Simulation summary

| Crystal | Symmetry | System | Functional | Remark | Result | measured |
|---|---|---|---|---|---|---|
| monoclinic ordered Ga$_{1.5}$Al$_{0.5}$O$_{3}$ | Cm, no. 8 | Ga-site Pb (Pb$_{\mathrm{Ga}}$) (site 2 of 3), 1 in 9 | r2SCAN | - | calculated widest DOS gap near the Fermi level E$_{F}$ 1.269 eV; calculated ε(lowest unoccupied) − ε(highest occupied) 0.000 eV | Ga1.5Al0.5O3 (alloy, monoclinic beta, C2/m): band gap = 5.15 eV (film, XPS energy loss onset) |
| rhombohedral nickel titanium chloride (NiTiCl$_{6}$) | R3, no. 146 | nanosheet, 1 layer | rev-vdW-DF2 | - | VBM depth below vacuum 7.0 eV | - |
| triclinic La$_{3}$SiI$_{5}$ | P$\bar{1}$, no. 2 | - | PBEsol | - | formation energy -1.5 eV atom⁻¹ | - |
| trigonal ordered InSe$_{0.5}$S$_{0.5}$ | P3m1, no. 156 | - | vdW-DF-C09 | - | electron effective mass m* 0.09 m_0 | - |
| MgCdTe2 | R3m | Sb substituting for Mg, under -2% of biaxial strain in the (0001) plane ({111} on the underlying cubic axes), 1 in 7 | PBE | doubtful: it includes the strain energy of another functional's geometry | substitution energy 3.2 eV | - |
| rhombohedral magnesium tin arsenide (MgSnAs$_{2}$) | R3m, no. 160 | (11$\bar{2}$0) surface, 6.4 Å film | PBE | - | mean distance to the closest neighbouring atom 2.579 angstrom; slab thickness between the outermost nuclei 4.998 angstrom; separation of the closest pair of atoms 2.520 angstrom | - |
| monoclinic zirconium titanium platinum silicide (ZrTi$_{2}$PtSi$_{4}$) | Pm, no. 6 | Si-site Al (Al$_{\mathrm{Si}}$) (site 1 of 4), 1 in 16 | optB88-vdW | doubtful: it includes the strain energy of another functional's geometry | substitution energy -0.4 eV | - |
| zinc-blende CdTe | F-43m | neutral Te-on-Cd antisite, 32-atom cell | PBEsol | - | calculated widest DOS gap near the Fermi level E$_{F}$ 0.555 eV; calculated ε(lowest unoccupied) − ε(highest occupied) 0.555 eV | undoped CdTe (sphalerite, F-43m): band gap = 1.5 eV (at Γ) |
| tetragonal strontium palladium arsenide (SrPd$_{2}$As$_{2}$) | I4/mmm, no. 139 | (100) surface, 6.5 Å film | MACE-MPA-0 (machine-learned potential) | - | surface energy σ 0.7 J m⁻² | - |
| rhombohedral calcium magnesium sulfide (CaMgS$_{2}$) | R$\bar{3}$m, no. 166 | (11$\bar{2}$0) surface, 5.7 Å film | HSE06@PBE | - | E$_{vac}$ − E$_{CBM}$ 2.5 eV | - |
| trigonal cadmium mercury zinc telluride (CdHgZn$_{4}$Te$_{6}$) | P3m1, no. 156 | neutral Zn-on-Te antisite defect (Zn$_{\mathrm{Te}}$) (site 5 of 6), 36-atom cell, from the pure elements | PW91 | doubtful: it includes the strain energy of another functional's geometry | energy of formation 2.2 eV | - |
| orthorhombic titanium vanadium sulfide (TiVS$_{2}$) | Pmc2$_{1}$, no. 26 | (010) surface, 17.4 Å film | LDA | - | N(E) within ~0.2 eV of E$_{F}$ 0.665 states/eV per atom | - |
| (11$\bar{2}$0)-oriented trigonal ordered Ge$_{0.5}$SiSn$_{0.5}$C surface | P3m1, no. 156 | 3.5 Å film | PBEsol | - | VBM depth below vacuum 4.7 eV | - |
| monoclinic tin vanadium oxide (Sn$_{3}$V$_{2}$O$_{8}$) | C2, no. 5 | nanosheet, 3 layers | LDA+U | - | E$_{vac}$ − E$_{CBM}$ 3.6 eV | - |
| ScIn2AlN4 | C2/m | neutral N interstitial, 32-atom cell | PBEsol | - | net spin magnetisation per cell 1 μ_B; highest spin moment of any atom 0.244 μ_B | - |
| plumbous fluoride (PbF$_{2}$) | - | thin (001)-oriented layer, about 8 Å thick | PBEsol | - | VBM depth below vacuum 6.5 eV | - |
| monoclinic yttrium aluminum nitride (YAl$_{4}$N$_{5}$) | C2/m, no. 12 | (100) surface, 13.0 Å film | PBEsol | - | mean distance to the closest neighbouring atom 1.969 angstrom; slab thickness between the outermost nuclei 12.55 angstrom; separation of the closest pair of atoms 1.846 angstrom | - |
| W4S5Se3 | Cm | neutral W vacancy (site 1 of 4), 24-atom cell, from the pure elements | PBE+D3(BJ) | - | energy of formation 5.5 eV | - |
| Ni3S4 | I41/amd | neutral Ni-on-S antisite, 28-atom cell, S-rich | SevenNet-0 (machine-learned potential) | - | energy of formation 2.5 eV | - |
| trigonal titanium tungsten aluminum carbide (Ti$_{3}$W$_{3}$Al$_{2}$C$_{4}$) | P$\bar{3}$m1, no. 164 | - | PBEsol | - | N(E) within ~0.4 eV of E$_{F}$ 0.352 states/eV per atom | - |
| (110)-oriented tetragonal ordered Ga$_{0.5}$Al$_{0.5}$N surface | P4/mmm, no. 123 | 12.4 Å film | PBE+D3(BJ) | - | VBM depth below vacuum 4.3 eV | - |
| (010)-oriented orthorhombic Ti-Ta-Ag-Al compound TiTaAgAl$_{3}$ surface | Amm2, no. 38 | 6.0 Å film | PBE | - | electron work function 4.2 eV | - |
| monoclinic ordered Cd$_{0.5}$Mg$_{0.5}$Cl$_{2}$ | C2/m, no. 12 | nanosheet, 5 layers | PBE0 | - | calculated direct band gap 6.127 eV | - |
| AlB2-type zirconium boride | P6/mmm, no. 191 | - | PBE | - | N(E) within ~0.2 eV of E$_{F}$ 0.101 states/eV per atom | - |
| WMoSi4 | C2/m | - | PBEsol | - | N(E) within ~0.4 eV of E$_{F}$ 0.124 states/eV per atom | - |
| MoTe2 | - | neutral Te vacancy in a sheet, 36-atom cell, Te-rich | PET-OMat-S (machine-learned potential) | - | energy of formation 2.7 eV | - |
| SnGe7 | P3m1 | In substituting for Sn, 1 in 4 | LDA | doubtful | net spin magnetisation per cell 0.129 μ_B; highest spin moment of any atom 0.023 μ_B | - |
| (11$\bar{2}$0)-oriented trigonal In$_{3}$PSb$_{2}$ surface | P3m1, no. 156 | 6.7 Å film | PBE | doubtful: it includes the strain energy of another functional's geometry | surface energy σ 0.4 J m⁻² | - |
| (100)-oriented β-tin-type indium monoantimonide surface | I$\bar{4}$m2, no. 119 | 8.7 Å film | PW91 | - | electron work function 4.3 eV | InSb (zincblende, F-43m): work function = 4.8 eV (300 K) |
| (10$\bar{1}$0)-oriented rhombohedral ordered Ga$_{0.5}$Al$_{0.5}$ surface | R$\bar{3}$m, no. 166 | 8.3 Å film | PET-OMat-S (machine-learned potential) | - | surface energy σ 0.6 J m⁻² | - |
| (11$\bar{2}$0)-oriented rhombohedral ordered Ga$_{0.25}$Al$_{0.75}$P$_{0.5}$Sb$_{0.5}$ surface | R3m, no. 160 | 6.2 Å film | PBE | - | mean distance to the closest neighbouring atom 2.483 angstrom; slab thickness between the outermost nuclei 5.040 angstrom; separation of the closest pair of atoms 2.338 angstrom | - |
| triclinic lutetium silver vanadium oxide (LuAgV$_{4}$O$_{12}$) | P$\bar{1}$, no. 2 | neutral O vacancy defect (Va$_{\mathrm{O}}$) (site 6 of 6), 36-atom cell | r2SCAN | - | net spin magnetisation per cell 2 μ_B; highest spin moment of any atom 1.083 μ_B | - |